Calculated properties

TaHfVS6 [P3m1, #156]
functional: LDA
density of electronic states g(E) within roughly 0.2 eV on either side of the Fermi level: 0.441 states/eV per atom
spin polarisation near the Fermi level: 10.61 %
largest local spin magnetic moment μ_spin: 0.751 μB

Al2Cu5Ag [R-3m, #166]
functional: r2SCAN
average volume per atom: 12.9 A^3/atom

SbFeO3 [R3c], spins alternating (0001) planes
functional: LAK
remark: doubtful: it includes the strain energy of another functional's geometry
E − EFM (reference started ferromagnetic): -1005 meV per Fe atom

bcc Ta
functional: PBEsol
average volume per atom: 17.7 A^3/atom
observed: volume 18.06 Å³/atom (diffraction)

alpha-LiFeO2-type InLiO2, +2.4% isotropic strain within the (100) plane
functional: mBJ
calculated lowest direct bandgap: 4.260 eV

SbAs [R3m, #160]
functional: PBEsol
remark: doubtful
density of electronic states g(E) within roughly 0.2 eV on either side of the Fermi level: 0.072 states/eV per atom

SnVTl4F12 [P-3m1, #164]
functional: LDA
ρ_calc: 7.502 g cm⁻³
avg. NN distance rNN: 2.098 Å
lattice parameter along the a axis: 5.800 Å
lattice parameter c: 9.233 Å
average V-site bond length (6 nearest neighbors): 1.834 Å

ZnCaO2 [Cmmm, #65]
functional: PBEsol
lowest ω_opt(Γ) (< 0 if imaginary): 63.47 cm⁻¹
mean high-frequency relative permittivity: 3.808
directionally averaged long-wavelength refractive index: 1.952

SrPbTi2O6 [I4mm], -0.75% uniaxial strain along [100]
functional: PBE
ΔE vs. the undeformed cell: -0.095 meV/atom
applied uniaxial stress (σ > 0 for tension): -0.267 GPa

TaHfSi4 [Amm2, #38], cell parameters taken from TiTaSi4
functional: PBEsol
avg. NN distance rNN: 2.499 Å
average Hf-site bond length (10 nearest neighbors): 2.686 Å

Heusler SnMnNi2
functional: PBEsol
average volume per atom: 13.2 A^3/atom
observed: volume 13.85 Å³/atom (diffraction)

alpha-KBH4 [F-43m, #216], -2% strain applied along the [110] axis
functional: WC
average volume per atom: 11.5 A^3/atom
observed: unstrained KBH4 (P42/nmc): volume 12.01 Å³/atom (diffraction)

Ti2HfSr3O9 [P4/mmm, #123], -1.2% strain applied along the [001] axis
functional: PBEsol
remark: doubtful
directional harmonic mean hole mass ⟨1/mh*⟩⁻¹: 1.228 m₀

Al3YO6 [R3, #146], +1.6% strain applied along the [0001] axis
functional: HSE06@PBE
calculated energy band gap: 6.99 eV

cubic ZrPbO3 [Pm-3m, #221]
functional: LDA
remark: doubtful: it includes the strain energy of another functional's geometry
E_form: -2.72 eV per atom

InCu2LuO4 [P-3m1, #164]
functional: PBE
B0: 120 GPa

moschelite (HgI) [I4/mmm, #139], +0.75% strain applied along the [100] axis
functional: LAK
remark: doubtful
directional harmonic mean hole mass ⟨1/mh*⟩⁻¹: 0.606 m₀

Ru4Ge3Si [R3], -1% biaxial strain in the (11-20) plane
functional: HSE06
remark: doubtful: the step to a band edge, which was taken from another method's bands, may not hold here
calculated energy band gap: 0.55 eV

B2PN [P-4m2], -1.6% biaxial strain in the (001) plane
functional: PET-OMat-S (machine-learned potential)
remark: without LO-TO splitting
ω_max(Γ): 912 cm⁻¹

HfMo2NbS8 [P-6m2, #187]
functional: LDA
calculated energy band gap: 0.00 eV

ZnSiN2 [P3m1]
functional: vdW-DF-cx
Debye temperature from elastic wave velocities: 664.5 K

LaOBiS2, sheet
functional: r2SCAN+rVV10
electron affinity (EA): 4.30 eV

ordered Sn0.125Si0.375Ge0.5 [Amm2, #38], -1% isotropic strain within the (010) plane
functional: PBEsol
ΔE vs. the undeformed cell: 2.099 meV/atom
direction-averaged in-plane stress σip (positive for tension): -1.458 GPa

HfZrSnO6 [P3m1], at 15 GPa
functional: PBEsol
directional harmonic mean hole mass ⟨1/mh*⟩⁻¹: 0.956 m₀